{"compound": "C6H6N4O2", "space_group": "P-1, no. 2", "system": "(001) plane strained biaxially by -1.5%", "method": "PET-OMAD-S+D3(BJ) (machine-learned potential)", "average volume per atom [A^3/atom]": 8.7, "experiment": "unstrained C6H6N4O2 (P-1): volume 9.31 Å³/atom (153 K, diffraction)"}
{"compound": "Mg2SnSiN4", "space_group": "I-4, no. 82", "system": "uniaxial strain ε = -2% along [001]", "method": "HSE06@PBE", "computed minimum direct band gap [eV]": 3.733}